With HSE03, we obtain for K$_{3}$NaTeSeO$_{8}$ [P3m1, trigonal] a calculated E$_{g}$ of 4.5 eV.

With PBE+D3(BJ), we obtain for a (10$\bar{1}$0) slab of AlAs (aluminum arsenide) (roughly 14 Å in thickness, outermost As sites occupied by Sb) a calculated E$_{g}$ of 0.7 eV.

With HSE06+D3(BJ)-ATM, we obtain for the (010) surface of TiVO4 [Pmn21] (11.1 Å film) a calculated E$_{g}$ of 0.0 eV.

With PBEsol, we obtain for B$_{4}$P$_{3}$N [P$\bar{4}$3m, cubic] a calculated E$_{g}$ of 0.5 eV.

Calculations on Na$_{4}$AgCl$_{3}$Br$_{2}$ [Immm, orthorhombic] with WC yield a calculated E$_{g}$ of 2.6 eV.

Calculations on the (010) surface of monoclinic AlGa2InP4 [Cm, No. 8] (7.9 Å film) with HSE06@PBE yield a calculated E$_{g}$ of 2.4 eV.

Calculations on a (10$\bar{1}$0) slab of ScInN$_{2}$ [R$\bar{3}$m, rhombohedral] (film thickness 5.6 Å) with optB86b-vdW yield a calculated E$_{g}$ of 0.0 eV.

With HSE06, we obtain for CdMg$_{2}$ZnS$_{3}$Se [Cm, monoclinic] a calculated E$_{g}$ of 3.1 eV.

With PBE0, we obtain for Pb$_{2}$Cd$_{3}$HgSe$_{2}$Te$_{4}$ [Cm, monoclinic] a calculated E$_{g}$ of 2.1 eV.

Calculations on KH$_{2}$N [P4$_{2}$/ncm, tetragonal] with PBE yield a calculated E$_{g}$ of 2.6 eV.

Calculations on a (100) slab of Nb$_{2}$Mo$_{3}$ (~13 Å thick ({211} of the parent cubic lattice), outermost Mo replaced by Re) with WC yield a calculated E$_{g}$ of 0.0 eV.

Calculations on AgAlSSe [Cc, monoclinic] with HSE06 yield a calculated E$_{g}$ of 2.6 eV.

Calculations on InSb$_{3}$Te$_{6}$ [Cm, monoclinic] with r²SCAN+rVV10 yield a calculated E$_{g}$ of 0.0 eV.

With r2SCAN, we obtain for a (010) slab of Hg$_{2}$ZnTe$_{3}$ [Imm2, orthorhombic] (film thickness 13.3 Å) a calculated E$_{g}$ of 0.9 eV.

With rVV10, we obtain for a (001) slab of TiCr$_{2}$Si$_{6}$ [C222, orthorhombic] (film thickness 12.7 Å) (remark: doubtful) a calculated E$_{g}$ of 0.0 eV.

With optB86b-vdW, we obtain for a (11$\bar{2}$0) slab of PbCdTe$_{2}$ [R$\bar{3}$m, rhombohedral] (film thickness 8.8 Å) a calculated E$_{g}$ of 0.5 eV.

Experiment gives bulk IrTe2 (C2/m) a band gap of 0 eV (a metal, no gap). Calculations on a sheet of IrTe2 [P-3m1] (2 layers) with LDA yield a calculated E$_{g}$ of 0.0 eV.

Calculations on a (001) slab of CaSeO$_{4}$ (calcium selenate) [I4$_{1}$/a, tetragonal] (film thickness 5.8 Å) with PBE yield a calculated E$_{g}$ of 3.1 eV.

Calculations on InGaAl2As2Sb2 [Fmm2] with PBE+D3(BJ) yield a calculated E$_{g}$ of 0.3 eV.

With LDA, we obtain for the (001) surface of Ti2MoSi6 [C222] (13.0 Å film) a calculated E$_{g}$ of 0.0 eV.

With AM05, we obtain for the (010) surface of GaAl2PAs2 [Imm2] (18.0 Å film) a calculated E$_{g}$ of 1.0 eV.

In experiments on bulk Sn (I41/amd), the band gap is 0 eV (a metal, no gap). Calculations on the (110) surface of beta-Sn [I41/amd] (4.1 Å film) with PBE yield a calculated E$_{g}$ of 0.0 eV.

When CaO (Fm-3m) is measured, the optical gap is 6.9 eV (at an unstated temperature). Calculations on rocksalt calcium oxide [Fm$\bar{3}$m, cubic] with HSE06 yield a calculated E$_{g}$ of 5.3 eV.

When Al0.75Ga0.25N (alloy, wurtzite, P63mc) is measured, the band gap is 5.25 eV (film, 300 K, deep-UV photoluminescence). Calculations on Al$_{3}$GaN$_{4}$ [P6$_{3}$mc, hexagonal] with PBEsol yield a calculated E$_{g}$ of 3.5 eV.

Experiment gives Ca2PbO4 (Pbam) an optical gap of 2.94 eV (from a Tauc plot, at an unstated temperature, by diffuse reflectance, on a powder). With HSE06@PBE, we obtain for a (010) slab of Ca$_{2}$PbO$_{4}$ (calcium plumbate) [Pbam, orthorhombic] (film thickness 9.9 Å) a calculated E$_{g}$ of 2.8 eV.

As measured, bulk LaCuOTe (P4/nmm) has a band gap of 2.31 eV (298 K, bulk sample). With PBEsol, we obtain for a (100) slab of LaCuOTe (lanthanum copper oxytelluride) [P4/nmm, tetragonal] (film thickness 10.3 Å) a calculated E$_{g}$ of 1.1 eV.

With r2SCAN, we obtain for NaLiH$_{4}$N$_{2}$ [Fdd2, orthorhombic] a calculated E$_{g}$ of 2.8 eV.

Calculations on a nanosheet of Ga$_{2}$SeS with HSE06 yield a calculated E$_{g}$ of 3.0 eV.

Experimentally, Zr (Im-3m) has a band gap of 0 eV (β (bcc), metallic, no gap). With revPBE, we obtain for beta-zirconium [Im$\bar{3}$m, cubic] a calculated E$_{g}$ of 0.0 eV.

When PdSeS (PdS2 type) is measured, the band gap is 0.65 eV. Calculations on PdSeS [Pca2$_{1}$, orthorhombic] with HSE06 (remark: doubtful: the k-points may have missed a band edge, or a crossing of bands) yield a calculated E$_{g}$ of 0.2 eV.

Calculations on Hf$_{3}$Nb$_{2}$C$_{2}$N$_{3}$ [Imm2, orthorhombic] with PBEsol yield a calculated E$_{g}$ of 0.0 eV.

With HSE06@PBE, we obtain for RbYCdAs$_{2}$ [Cmc2$_{1}$, orthorhombic] a calculated E$_{g}$ of 1.4 eV.